First-principles data

ZrMnCu₂ [P4mm] by PBE -> total magnetic moment per atom 0.81 μB/atom
MoSSe [P-6m2], at 2 GPa by PBE+D3(BJ) -> unit cell dimension a 3.189 Å, cell length c 12.12 Å, density ρ 6.438 g/cc, mean nearest-neighbour distance 2.456 Å, smallest first-neighbour distance of sulfur 2.406 Å, longest S–neighbour distance in the first coordination sphere 2.406 Å
rhombohedral BaTiO₃ [R3m] by r2SCAN (remark: doubtful: it includes the strain energy of another functional's geometry) -> total-energy difference E − E_P4mm -1.46 meV/atom
CsKPdBr4 [Pmmm] by PET-OMAD-S (machine-learned potential) -> cell volume per atom 37.0 Å³/atom
Mg7ZnO8 [P2/m], -3% biaxial strain in the (010) plane by rigid-ion Morse (force field) -> cell volume per atom 9.1 Å³/atom
AlBP₂ [P4̄m2] by HSE06 -> calculated energy gap 1.32 eV
ordered LiTa₀.₅Nb₀.₅O₃ [R3], under biaxial strain of -0.75% in the (112̄0) plane by vdW-DF-cx -> reciprocal of the direction-averaged inverse hole effective mass 2.086 m0
WSSe, sheet, +2% biaxial strain in its plane by PBE (remark: doubtful) -> electron affinity (EA) 4.42 eV
PbSiO₃ [R32] by GW (G0W0@PBEsol) -> calculated energy gap 1.30 eV
tetragonal YOCl [P4/nmm], +3% biaxial strain in the (110) plane by PET-OMat-S+D3(BJ) (machine-learned potential) -> cell volume per atom 17.3 Å³/atom; vs expt.: unstrained YOCl (P4/nmm): volume = 16.75 Å³/atom (diffraction)
SnPbSTe [R3m] by LDA (remark: doubtful: it includes the strain energy of another functional's geometry) -> formation enthalpy -0.41 eV/atom
SrHgPBr [Pmm2], +2% axial strain in the [001] direction by PBE (remark: without LO-TO splitting) -> ω_max(Γ) 332 cm⁻¹
ScNaInHg [P4/nmm] by PBE -> softest optical mode frequency at q = 0 (negative if unstable) 28.06 cm⁻¹
RuCo₃Si₄ [R3] by PBEsol -> mean density of states in a window of roughly ±0.2 eV centred on E_F 0.604 states/eV per atom, spin polarization near the Fermi level -36.73 %, highest spin moment of any atom 0.249 Bohr magnetons
Zr2NbN3 [P-6m2] by PET-MAD-S 1.6 (machine-learned potential) -> formation enthalpy -1.51 eV/atom
SnWO₅ [I4mm] by PET-MAD-S 1.6 (machine-learned potential) -> softest optical mode frequency at q = 0 (negative if unstable) -163.2 cm⁻¹
alpha-LaC₂ by PBE -> unit cell dimension a 3.951 Å, cell length c 6.575 Å, density ρ 5.271 g/cc, mean nearest-neighbour distance 1.743 Å; vs expt.: a = 3.932, c = 6.574 Å (tetragonal CaC2-type, powder XRD), density = 5290 kg/m³ (CaC2 type)
Pb₂HgH₆ [I4/mmm] by r2SCAN -> cell volume per atom 12.6 Å³/atom
WO₃ [P4/nmm], -1.5% (100) biaxial strain, out-of-plane dimension fixed by r2SCAN -> E_strain 7.413 meV/atom, ⟨σ_∥⟩ (tension positive) -5.947 GPa
ordered TlGaSe₁.₅Te₀.₅ [P3m1] by rev-vdW-DF2 -> formation enthalpy -0.25 eV/atom
HfO2 [C2/m], +1.6% biaxial strain in the (100) plane by r2SCAN -> cell volume per atom 14.5 Å³/atom; vs expt.: unstrained HfO2 (P21/c): volume = 11.53 Å³/atom (diffraction)
InGa₂As₂Sb [P3m1] by MACE-MPA-0 (machine-learned potential) -> softest optical mode frequency at q = 0 (negative if unstable) 41.54 cm⁻¹
ordered Si₀.₅Ge₀.₅ [Cm], +3% axial strain in the [100] direction by PET-OMat-S (machine-learned potential) -> E_strain 7.744 meV/atom, applied uniaxial stress (σ > 0 for tension) 3.722 GPa
ordered Sc₀.₂₅Al₀.₇₅N [Pmm2], at the lattice parameters of GaAl₃N₄ by PET-MAD-S 1.6 (machine-learned potential) -> softest optical mode frequency at q = 0 (negative if unstable) 186.2 cm⁻¹